Simulation summary

C2Hf3S2Sc (#156) by MACE-MPA-0 (machine-learned potential) -> formation energy from the elements -1.39 eV per atom
Cu2NiO5Si (#12) by LDA -> calculated E_gap 0.00 eV
Ti3Sn (Pm-3m), Cu substituting for Ti, 1 in 24 by HSE06 -> average DOS within approximately ±0.4 eV of the Fermi level 0.884 states/eV per atom
hafnium platinum sulfide (Hf3PtS8), neutral vacant sulfur site (site 4 of 4) in a sheet, pure-element reservoirs, 36-atom supercell by r²SCAN+D3(BJ) -> defect formation energy 2.03 eV
BO7PZn3 (#8) by r2SCAN -> lattice parameter a 9.745 Å, cell length b 12.74 Å, unit cell dimension c 4.896 Å, mass density 4.410 g/cc, mean distance to the closest neighbouring atom 1.601 Å, conventional unit cell angle β 119.9 deg; vs expt.: a = 9.725, b = 12.72, c = 4.874 Å (single crystal, single-crystal X-ray diffraction, on the paper's own axes), density 4.442 g/cm³ (monoclinic, calculated from X-ray cell)
barium lanthanum iron sulfide (BaLa2FeS5) (#140), antimony substituting for iron, 1 out of 4 by PBEsol (remark: doubtful: it relaxed to a cell whose proportions differ from the given one's by over 8%) -> net magnetic moment of the simulation cell (spin only) 11 μ_B, largest atomic spin magnetic moment 2.998 μ_B
Co2O7P2 (0 1 0) (#14), film thickness 14.5 Å by PBEsol (remark: not the ground state) -> surface energy γ 0.65 J m⁻²
calcium gold silicide (Ca3Au8Si3) (#2), silver substituting for gold (site 4 of 4), 1 out of 16 by PBEsol -> average DOS within approximately ±0.4 eV of the Fermi level 0.363 states/eV per atom
lead tin sulfide (Pb7SnS8) (#123), neutral sulfur on the lead site (site 4 of 4), pure-element reservoirs, 32-atom supercell by BEEF-vdW (remark: doubtful: the cell's symmetry or starting geometry may have kept it from a lower structure) -> defect formation energy 4.01 eV
Bi2Cl2MgMnS4 (#12), neutral vacant chlorine site, 30-atom supercell by r2SCAN (remark: not the ground state) -> net magnetic moment of the simulation cell (spin only) 14.07 μ_B, largest atomic spin magnetic moment 4.451 μ_B
Ga4Al3N5P2 (Cm), Ge substituting for Ga (site 3 of 4), 1 in 8 by optB86b-vdW (remark: doubtful: it includes the strain energy of another functional's geometry) -> substitution energy 2.03 eV
calcium scandium hafnium nitride (CaScHf2N4) (#74) by PET-MAD-S 1.6 (machine-learned potential) (remark: without LO-TO splitting) -> maximum zone-center phonon frequency (no LO-TO splitting) 642 cm-1
D1a Cu4Ti by r2SCAN -> volume per atom 12.3 Å^3/atom
copper chromium oxide (Cu6CrO8) (#225), neutral fluorine in an interstitial position, 30-atom supercell by HSE06 (remark: doubtful) -> net magnetic moment of the simulation cell (spin only) 4.113 μ_B, largest atomic spin magnetic moment 2.348 μ_B
Sr2SnSb2 (P4/mbm), (100) surface, 12.3 Å film by HSE06 -> calculated E_gap 0.00 eV
Br4Cl2ReTl2 (0 0 1) (#12), film thickness 17.7 Å by HSE06 (remark: not the ground state) -> calculated E_gap 2.42 eV
CuOSSc (#166), selenium substituting for oxygen, 1 out of 8 by SevenNet-0 (machine-learned potential) -> substitution energy 4.66 eV
CrCuO3SSr2 (#129) by PBEsol -> largest atomic spin magnetic moment 2.335 μ_B
Pt4Cu3AgBi8 (P-3m1) by r2SCAN -> mass density 12.47 g/cc, mean distance to the closest neighbouring atom 2.770 Å, lattice parameter a 8.841 Å, unit cell dimension c 5.413 Å, mean bond length at the Ag site for 8-fold coordination 2.912 Å, mean bond length at the Cu site for 8-fold coordination 2.861 Å
tantalum vanadium oxide (Ta2VO6) (#136), bismuth substituting for tantalum, 1 out of 8 by HSE06 (remark: not the ground state; doubtful) -> calculated maximum gap around the Fermi energy 1.172 eV
MgS5TeZn5 (#156), neutral sulfur on the tellurium site, pure-element reservoirs, 48-atom supercell by MACE-MPA-0 (machine-learned potential) -> defect formation energy -0.96 eV
ordered In0.6Ga0.4As0.6Sb0.4 (#119), neutral vacant indium site (next to 4 As), 30-atom supercell by HSE06 -> calculated maximum gap around the Fermi energy 0.248 eV, calculated HOMO-LUMO gap 0.000 eV
ordered Ta1.5Nb0.5Mn (1 0 1) (#123), film thickness 11.7 Å by OFR2 -> E_vac − EF 4.00 eV
honeycomb IrLi2O3 (0 1 0), film thickness 4.2 Å by PBEsol -> surface energy γ 2.62 J m⁻²
tungsten titanium oxide (WTiO4) (#119) by PBEsol -> incompressibility 196 GPa
Pt-Ag compound Pt4Ag (#166), (10-11) facet, film thickness 7.2 Å by vdW-DF-C09 -> average DOS within approximately ±0.2 eV of the Fermi level 1.395 states/eV per atom
Ca2RhAl3 (R-3m), neutral Ca-on-Al antisite, 24-atom cell, from the pure elements by AM05 (remark: doubtful: it includes the strain energy of another functional's geometry) -> defect formation energy 1.86 eV
Ca-Mg-Cu compound CaMgCu (#57), aluminum substituting for magnesium, 1 out of 8 by r²SCAN+D3(BJ) -> average DOS within approximately ±0.4 eV of the Fermi level 0.474 states/eV per atom
HfTiTe4 (Imma), (110) surface, 8.3 Å film by r2SCAN -> surface energy γ 0.36 J m⁻²
rubidium antimonide (RbSb) (#14), (0 1 0) facet, film thickness 14.3 Å by WC (remark: doubtful: it includes the strain energy of another functional's geometry) -> surface energy γ 0.37 J m⁻²
GeSi2 (0 0 1) (#53), 11.0-Å-thick slab passivated with hydrogen by N12 -> electron affinity (EA) 3.43 eV
L12 Pt3Sn, copper substituting for tin, 1 out of 8 by SevenNet-l3i5 (machine-learned potential) -> substitution energy 1.11 eV